First-principles data

With r2SCAN, we obtain for a (100)-oriented monoclinic Re2BiO6 surface (space group C2/c, no. 15) a work function of 3.0 eV.
With r2SCAN, we obtain for tetragonal Sc5SiS4 (space group I4/m, no. 87) a volume of 18 Å³ per atom.
Calculations on tetragonal BeNi5B2 (space group I4/mcm, no. 140) with r2SCAN yield a phonon-limited resistivity at 300 K along the best direction in r2SCAN, with any correction for spin-orbit coupling of 23.62 μΩ cm.
Calculations on tetragonal Al7ZnSr2 (space group P-4m2, no. 115) with r2SCAN yield a bulk modulus of 58 GPa.
With r2SCAN, we obtain for a (100)-oriented cubic IrSi surface (space group P2_13, no. 198) a work function of 4.7 eV. When IrSi (Pnma) is measured, the work function is 5.08 eV (photoemission in UHV).
With r2SCAN, we obtain for orthorhombic NiFe4 (space group Fmmm, no. 69) a bulk modulus of 181 GPa. Measurements on Fe0.8Ni0.2 (alloy, ε (hcp), P63/mmc) find a bulk modulus of 171.8 GPa (high-pressure phase, extrapolated to zero pressure, diamond-anvil XRD).
Calculations on ZnAlPS (space group R3m) with HSEsol yield a calculated band gap of 2.9 eV.
With HSE06, we obtain for monoclinic KZnSO4F (space group C2/c, no. 15) a calculated least direct gap of 6.28 eV.
With r2SCAN with independent particles and HSE06's gap, we obtain for KInO2 (space group R-3m) a Abbe number of 35.0, a spread of the onset of absorption between polarisations of 0.02 eV, an electronic permittivity by independent particles of 3.45, a limiting solar efficiency of a film 500 nm thick of 0.0 % and an absorption coefficient at 589 nm of 0.00 per μm.
With r2SCAN+U, we obtain for Mn2FeCr3O8 (space group R-3m) a bulk modulus of 184 GPa.
With r2SCAN+rVV10, we obtain for a (021)-oriented orthorhombic LiClO4 surface (space group Cmcm, no. 63) a surface energy of 0.4 J/m².
Calculations on orthorhombic GaZnAgTe3 (space group C222_1, no. 20) with DD-r2SCANH with spin-orbit coupling yield an excess of the least direct gap over the band gap by DD-r2SCANH of 0.00 eV.